compound; method; theoretical band gap [eV]; observed
cubic double perovskite Ba₂BiTaO₆; PBEsol; 2.51; Ba2BiTaO6 (R-3): band gap 3.2 eV (film, 40 nm, optical absorption)